tetragonal FeBiO$_3$, (001) plane strained biaxially by +1.6% | r2SCAN | maximum spin magnetic moment on a single atom: 3.917 μB; vs measured: unstrained FeBiO3 (perovskite, R3c): ordered moment 3.7 μB (for Fe, neutron diffraction)
alpha-MnTe | HSE06 | maximum spin magnetic moment on a single atom: 4.444 μB; vs measured: ordered moment 5 μB (NiAs type, for Mn)
VFePt$_2$O$_6$ (space group C2/c, no. 15) | r2SCAN | maximum spin magnetic moment on a single atom: 3.950 μB
Zn$_2$MnRb$_3$F$_9$ (space group P6$_3$/mmc, no. 194) | r2SCAN | maximum spin magnetic moment on a single atom: 4.620 μB
Cr$_2$ReO$_6$ (space group P4$_2$/mnm, no. 136) | r2SCAN | maximum spin magnetic moment on a single atom: 2.910 μB; vs measured: ordered moment 1.63 μB (for Cr, 2 K, neutron powder diffraction)
Ir$_2$Fe$_2$Zn$_2$O$_9$ (space group P$\bar{3}$c1, no. 165) | PBE+U | maximum spin magnetic moment on a single atom: 4.220 μB
Fe$_4$NiMgO$_8$ (space group R3m, no. 160), (0001) plane strained biaxially by -0.8% | LAK (remark: not the ground state) | maximum spin magnetic moment on a single atom: 4.179 μB
Zn2FeGaO5 (space group P63/mmc) | PBE+U | maximum spin magnetic moment on a single atom: 4.320 μB
AuTm (space group Pm$\bar{3}$m, no. 221) | PBE | maximum spin magnetic moment on a single atom: 1.345 μB
WCuO$_4$ (space group P$\bar{1}$, no. 2), -1% axial strain in the [010] direction | PBE | maximum spin magnetic moment on a single atom: 0.610 μB | E$_{strain}$: 0.569 meV per atom | uniaxial tensile stress (negative in compression): -1.416 GPa; vs measured: unstrained WCuO4 (P-1): ordered moment 0.67 μB (for Cu)
SnCoLiO$_4$ (space group Imma, no. 74) | PBE+U | maximum spin magnetic moment on a single atom: 0.000 μB
calcium ferrite (Fe$_2$CaO$_4$) | PBE+U | maximum spin magnetic moment on a single atom: 4.260 μB; vs measured: ordered moment 4 μB (for Fe, 4.2 K)
NiCaSi$_2$O$_6$ (space group C2/c, no. 15) | r2SCAN | maximum spin magnetic moment on a single atom: 1.720 μB
ZnCuO$_2$ (space group P$\bar{4}$m2, no. 115) | PBE+U | maximum spin magnetic moment on a single atom: 0.583 μB
MnSe (space group I-4m2), +2% biaxial strain in the (110) plane | HSE06 | maximum spin magnetic moment on a single atom: 4.335 μB
IrRuNa$_4$O$_6$ (space group C2, no. 5), +1% axial strain in the [100] direction | PBEsol | maximum spin magnetic moment on a single atom: 1.498 μB | E$_{strain}$: 0.493 meV per atom | uniaxial tensile stress (negative in compression): 1.571 GPa
Fe$_3$Ca$_4$C$_5$ (space group C2/m, no. 12) | PBE | maximum spin magnetic moment on a single atom: 1.820 μB
H$_2$InFeO$_4$ (space group Pm, no. 6) | HSE06 | maximum spin magnetic moment on a single atom: 4.186 μB
VLiCsO$_3$ (space group Cmcm, no. 63) | r2SCAN | maximum spin magnetic moment on a single atom: 1.030 μB
FeVRb$_2$F$_8$ (space group P2/c, no. 13) | r2SCAN | maximum spin magnetic moment on a single atom: 4.250 μB
ilmenite-type SnMnO$_3$ | PBEsol | maximum spin magnetic moment on a single atom: 4.004 μB
H$_4$CuO$_2$Cl$_2$ (space group C2/m, no. 12) | revTPSS (remark: not the ground state) | maximum spin magnetic moment on a single atom: 0.636 μB
FeSO$_4$ (space group Cmcm, no. 63), lattice parameters set to FeSeO$_4$ values | r2SCAN | maximum spin magnetic moment on a single atom: 3.346 μB; vs measured: unstrained FeSO4 (CrVO4 type, Cmcm): ordered moment 4.1 μB (for Fe)
FeCa$_3$F$_8$ (space group Cmcm, no. 63) | PBE+U | maximum spin magnetic moment on a single atom: 3.790 μB
MnLiF$_3$ (space group P6$_3$22, no. 182) | PBE+U | maximum spin magnetic moment on a single atom: 4.680 μB
Fe$_2$Cs$_2$Cl$_3$I$_3$ (space group Cm, no. 8) | PBE | maximum spin magnetic moment on a single atom: 3.360 μB
NbVCa$_4$O$_8$ (space group Cmmm, no. 65) | r2SCAN | maximum spin magnetic moment on a single atom: 1.640 μB
GaFeCs$_2$S$_4$ (space group C2, no. 5), +3% (001) biaxial strain, out-of-plane dimension fixed | WC | maximum spin magnetic moment on a single atom: 3.539 μB
V$_2$S$_3$Se (space group P3m1, no. 156), lattice parameters set to Hf$_2$S$_3$Se values | PBE+D3(BJ) | maximum spin magnetic moment on a single atom: 1.182 μB
AlAgPtRu (space group P4/nmm, no. 129) | PBEsol (remark: doubtful) | maximum spin magnetic moment on a single atom: 0.294 μB
CeRuPO (space group P4/nmm) | r²SCAN+rVV10 | maximum spin magnetic moment on a single atom: 0.654 μB
cubic LaCoO3 (space group Pm-3m) | AM05 (remark: doubtful) | maximum spin magnetic moment on a single atom: 1.292 μB